DFT results

vdW-DF-C09 run on ordered In0.5Ga0.5Se [P3m1], two-dimensional structure, 3 layers thick (remark: doubtful) finished: ionization energy = 5.37 eV
AM05 run on YLuO3 (11-20) [P6_3/mmc], thickness t = 7.3 Å finished: ionization energy = 4.21 eV
PBE+D3 run on CdHgSeTe [R3m], (11-20) surface, 8.9 Å film finished: ionization energy = 5.17 eV
LDA run on hafnium oxide (100) [P4_2/nmc], thickness t = 8.9 Å finished: ionization energy = 5.43 eV
HSE06@PBE run on ordered In0.5Ga0.5P (11-20) [P3m1], thickness t = 4.0 Å finished: ionization energy = 6.13 eV
PBE run on CsI, (110) film, about 10 Å thick, with K for the outermost Cs finished: ionization energy = 5.20 eV
LDA run on MoSTe [Cm], sheet, 2 layers (remark: doubtful) finished: ionization energy = 4.76 eV
HSE06 run on BiSbSeTe2 [R3m], sheet, 3 layers (remark: doubtful) finished: ionization energy = 4.89 eV
PBE+D3(BJ) run on monoclinic InSe [C2/m], sheet, 4 layers finished: ionization energy = 5.41 eV
LDA run on ZrAsBr [P3m1], sheet, 1 layer (remark: doubtful) finished: ionization energy = 5.59 eV
PBE0@PBE run on PbSnO2 [P4mm], sheet, 2 layers (remark: doubtful) finished: ionization energy = 6.35 eV
PBEsol run on 3R-molybdenum disulfide [R3m], two-dimensional structure, 2 layers thick (remark: doubtful) finished: ionization energy = 5.49 eV [measured: MoS2 (2H monolayer, P63/mmc): ionisation energy 6.02 eV (monolayer, UPS)]
PBE run on ScAl3O6 (10-10) [P-3m1], thickness t = 8.2 Å finished: ionization energy = 6.25 eV
PBEsol run on rhombohedral lithium niobate (11-20) [R3c], thickness t = 10.3 Å finished: ionization energy = 6.98 eV
LDA run on Al2SeS [Pmn21], (100) surface, 5.6 Å film finished: ionization energy = 5.19 eV
vdW-DF-cx run on chromium silicon telluride [R-3], two-dimensional structure, 1-layer finished: ionization energy = 5.03 eV
PBE run on wurtzite InP [P63mc], (10-10) surface, 3.6 Å film finished: ionization energy = 5.31 eV [measured: InP (F-43m): ionisation energy 5.85 eV]
HSE06@PBE run on ordered Ge0.5Si0.5O2 (110) [C222_1], thickness t = 15.2 Å finished: ionization energy = 9.64 eV
LDA run on BiSbSe2Te [R3m], sheet, 3 layers finished: ionization energy = 5.34 eV
r²SCAN run on ordered Si0.5Ge0.25Sn0.25 (11-20) [P3m1], H-terminated 8.2 Å slab finished: ionization energy = 4.91 eV
LDA run on trirutile magnesium tantalate (001), thickness t = 18.4 Å finished: ionization energy = 7.77 eV
PBE run on NaCl-type calcium selenide (001), thickness t = 14.9 Å finished: ionization energy = 4.80 eV
PBE run on 2H-WSSe, two-dimensional structure, 3 layers thick (remark: doubtful) finished: ionization energy = 5.68 eV
LDA run on BiSbSTe2 [R3m], sheet, 3 layers (remark: doubtful) finished: ionization energy = 5.04 eV
HSE06+D3(BJ) run on In2PSb [P3m1], (11-20) surface, 17.8 Å film finished: ionization energy = 4.82 eV
r²SCAN run on ordered Cd0.25Zn0.75O (11-20) [P3m1], thickness t = 8.2 Å finished: ionization energy = 6.06 eV
rev-vdW-DF2 run on WMoO6 [Amm2], sheet, 1 layer (remark: doubtful) finished: ionization energy = 8.23 eV
PBE+D4 run on ordered AlP0.5As0.5 (11-20) [R3m], thickness t = 5.9 Å finished: ionization energy = 5.45 eV
rev-vdW-DF2 run on ZrTi2SnS8 [P2], two-dimensional structure, 1-layer (remark: doubtful: the cell's symmetry or starting geometry may have kept it from a lower structure) finished: ionization energy = 6.40 eV
PBE+D3(BJ) run on Ga2TeSe [Cm], sheet, 1 layer (remark: doubtful) finished: ionization energy = 5.35 eV
r²SCAN run on PbCdSeTe [R3m], (11-20) surface, 6.4 Å film finished: ionization energy = 5.17 eV
SCAN run on NbReS4, two-dimensional structure finished: ionization energy = 5.99 eV